First-principles data

We ran r²SCAN on calcium boride (space group Pm$\bar{3}$m, #221) and found that its volume is 10.1 Å³ per atom. When CaB6 (Pm-3m) is measured, the volume is 10.21 Å³/atom (diffraction). When a neutral Li interstitial defect in SnGe$_3$Si$_2$N$_8$ (space group Imm2, #44) (relative to the pure elements, supercell of 28 atoms) is calculated with GGA-PBE, the defect formation energy is 2.50 eV. When a (001)-cut slab of dicopper antimonide (≈12 Å thick, Sb → Pb substitution at the outermost Sb sites) is calculated with rev-vdW-DF2, the density of states within about 0.2 eV of the Fermi level is 0.402 states/eV per atom. We ran GGA-PBE on Mn$_3$PdTe$_4$ (space group C2/m, #12) and found that its density of states within about 0.4 eV of the Fermi level is 0.504 states/eV per atom, its spin polarisation near the Fermi level is 12.42 % and its largest spin moment on one atom is 3.874 μB. When H2CoO2 (space group C2/m) is calculated with rVV10, the largest spin moment on one atom is 2.588 μB. We ran GGA-PBE on the (110) surface plane of Fe$_2$CoNi (space group P4/mmm, #123) (d$_{slab}$ = 7.2 Å) and found that its density of states within about 0.2 eV of the Fermi level is 1.163 states/eV per atom, its spin polarisation near the Fermi level is -69.69 % and its largest spin moment on one atom is 2.919 μB. We ran MACE-MPA-0 (machine-learned potential) on ordered In$_{0.8}$Ga$_{0.2}$Sb (space group R3m, #160) and found that its lowest optical phonon at the zone centre (negative if imaginary) is 25.31 cm⁻¹. We ran rev-vdW-DF2 on a Ga-on-Pt substitution (next to 3 S and 3 Te) in Pt$_2$S$_2$SeTe (space group P3m1, #156) (dopant: Ga, 12.5%) (remark: doubtful: the average over energy may be far from the value at the Fermi level itself, and can even change the other way) and found that its density of states within about 0.4 eV of the Fermi level is 0.271 states/eV per atom. We ran r2SCAN+rVV10 on a 2D sheet of V$_2$MoO$_8$ (space group Cm, #8) (1-layer) (remark: doubtful) and found that its electron affinity is 7.14 eV. When the (100) surface plane of SrCu$_2$Sb$_2$ (space group P4/nmm, #129) (d$_{slab}$ = 4.5 Å) is calculated with r²SCAN (remark: doubtful: it includes the strain energy of another functional's geometry), the surface energy is 0.58 J/m². When LiIn$_3$ (space group Pm$\bar{3}$m, #221) is calculated with r²SCAN, the volume is 22.9 Å³ per atom. When the (101) surface plane of copper monoxide (space group P4$_2$/mmc, #131) (d$_{slab}$ = 7.6 Å) is calculated with GGA-PBE, the density of states within about 0.2 eV of the Fermi level is 0.678 states/eV per atom.